DFT results

crystal; symmetry; case; experimental value; functional; remark; result
Na2MnH6; Fm-3m, No. 225; -; -; HSE06; -; calculated electronic band gap 4.0 eV
SrCa2Zn2Si2; R-3m, No. 166; (11-20) surface plane, 8.3 Å thin film; -; HSE06; -; calculated electronic band gap 0.0 eV
Sn6GeSi5; Pm; -; -; HSE12; -; electronic density of states near the Fermi level (within about 0.4 eV) 0.018 states/eV per atom
rubidium trichlorostannate; P2_1/m, No. 11; (1 0 0) surface plane, 11.0 Å thin film; -; PBEsol+D3; doubtful: it includes the strain energy of another functional's geometry; surface energy 0.3 J/m²
Ba4Ag4ZnCoO4Se4; Cmmm, No. 65; -; -; r2SCAN; -; "calculated density 6.843 g/cm^3; nearest-neighbor distance averaged over all atoms 2.539 angstrom; lattice parameter a 5.959 angstrom; cell parameter along the b axis 20.30 angstrom; unit cell dimension c 5.959 angstrom; mean interatomic distance between cobalt and its 4 nearest neighbouring atoms 2.102 angstrom"
LaPdSi; P2_13, No. 198; Ba_{La} center, 25% Ba substitution; -; r²SCAN+SOC; doubtful: the average over energy may be far from the value at the Fermi level itself, and can even change the other way; electronic density of states near the Fermi level (within about 0.4 eV) 0.515 states/eV per atom
Lu2Ti2O7; C2/m; neutral Ti vacancy, 33-atom cell; -; SOGGA; doubtful; calculated maximum bandgap in the neighbourhood of the Fermi energy 2.771 eV
MgYNi2Si2; P-3m1, No. 164; (11-20) surface plane, 8.1 Å thin film; -; r2SCAN; -; surface energy 1.6 J/m²
Ti3Co4Cu; R-3m, No. 166; neutral Cu_{Ti} center (8-fold site), cell size N_atoms = 32; -; HSE06; -; electronic density of states near the Fermi level (within about 0.4 eV) 0.283 states/eV per atom
Hf4InTe8; R-3m, No. 166; neutral V_{Hf} center (site 1 of 2), 26-atom supercell, referenced to the pure elements; -; r2SCAN; doubtful; ΔEf 2.4 eV
LaZnPO; P4/nmm; (100) surface, 6.0 Å film; -; r²SCAN+rVV10; -; ionisation energy 3.9 eV
SrCl4; P-1, No. 2; (1 0 0) surface plane, 5.1 Å thin film; -; PBEsol+D3(BJ); -; ionisation energy 7.5 eV
NiAuSn3; P2_1/c, No. 14; (0 0 1) surface plane, 8.4 Å thin film; -; PBEsol; -; surface energy 0.6 J/m²
ordered Cd0.2Zn0.8S; Imm2, No. 44; (1 0 0) surface plane, 5.8 Å thin film; -; r²SCAN+D3(BJ); -; CBM depth below vacuum 3.5 eV
Fe2PtPdNi2; P4/mmm, No. 123; (1 0 1) surface plane, 10.2 Å thin film; -; r2SCAN; -; net magnetization 1.4 μB per atom
ordered W0.6Mo0.4; Fmmm, No. 69; (0 1 0) surface plane, 6.7 Å thin film; -; SevenNet-l3i5 (machine-learned potential); -; surface energy 2.8 J/m²
AuNi5Se8; F-43m, No. 216; neutral V_{Se} center (next to 1 Au and 3 Ni), cell size N_atoms = 28; -; r2SCAN; -; "mean radial shift ⟨Δr⟩ of the defect's first neighbours (negative if inward) 0.138 angstrom; largest displacement of a host atom 0.235 angstrom"
Sr4In2Ga; R-3m, No. 166; -; -; BEEF-vdW; doubtful: it includes the strain energy of another functional's geometry; E_f -0.3 eV/atom
alpha-quartz GeO2; P3121; -; formation enthalpy -550 kJ/mol (298 K, thermochemical tables); PBEsol; -; E_f -1.7 eV/atom
Ag2Sn2SiGeSe8; C2, No. 5; -; -; MACE-MPA-0 (machine-learned potential); -; E_f -0.3 eV/atom
Sr2PdZnAl6; R-3, No. 148; In_{Al} center, 1 in every 24 substituted; -; PBEsol; -; electronic density of states near the Fermi level (within about 0.4 eV) 0.299 states/eV per atom
Cu2SiSe4; I-42m, No. 121; -; -; PBEsol; -; E_f -0.2 eV/atom
RuPt2Ni2Al5; P4mm, No. 99; (1 1 0) surface plane, 6.4 Å thin film; -; PBEsol; doubtful; electronic density of states near the Fermi level (within about 0.2 eV) 0.458 states/eV per atom
ZnGeSn2O6; R3, No. 146; Al_{Zn} center, 1 in every 4 substituted; -; r2SCAN; -; "lattice parameter a 5.414 angstrom; unit cell dimension c 14.31 angstrom; avg. dopant–NN distance (6 neighbors) 1.951 angstrom"